| Formula | Space group | System | Functional | Remark | Result | measured |
|---|---|---|---|---|---|---|
| RuCoAl12 | Amm2 | - | DFT-r2SCAN | - | mean density of states in a window of roughly ±0.4 eV centred on E_F 0.320 states/eV per atom | - |
| Na3AgTa2Sb2O12 | R3 | - | SevenNet-0 (machine-learned potential) | - | polycrystalline transverse sound velocity 3.380 km s⁻¹; Θ_D (elastic) 487.7 K | - |
| ordered SnZr0.5Ti0.5O3 | R3m | indium at the zirconium position, 1 in every 4 substituted | DFT-PBE | - | a-axis length 5.784 Å; lattice parameter c 14.49 Å; mean distance between the dopant and its 3 nearest neighbours 2.100 Å; volume change per atom 0.430 % | - |
| plumbous iodide | - | 2D sheet | DFT-HSE06 | - | theoretical band-gap energy 3.3 eV | - |
| IrCoSi2 | P21 | (001) surface, 18.5 Å film | DFT-PBE | - | work function 4.6 eV | - |
| SrCu2O3 | Cmmm | (100) surface, 5.9 Å film | DFT (LDA) | - | mean density of states in a window of roughly ±0.2 eV centred on E_F 0.720 states/eV per atom | - |
| Mg2Zn2Te3Se | R3m | - | DFT-PBEsol | doubtful: the cell and its end members may not have kept one structure | mixing enthalpy with respect to R3m MgZnSe2 and R3m MgZnTe2 43.16 meV per atom | - |
| In2AlP2As | Cm | (010) surface, 6.2-Å-thick slab | DFT-r2SCAN | - | EA 4.6 eV | - |
| alpha-dibismuth triselenide | - | - | PBE+D3(BJ) | - | mean atomic volume 28 Å^3/atom | volume 28.38 Å³/atom (diffraction) |
| CrMn3Te4 | P-3m1 | (10-10) surface, 10.7-Å-thick slab | DFT-PBEsol | not the ground state | highest spin moment of any atom 3.677 Bohr magnetons | - |
| Y2Ni2BiSb | R3m | (11-20) surface, 6.8-Å-thick slab | BLYP | - | work function 3.1 eV | - |
| WGeSi | I4mm | (110) surface, 11.5 Å film | DFT (LDA) | doubtful: it includes the strain energy of another functional's geometry | surface formation energy 2.3 J m⁻² | - |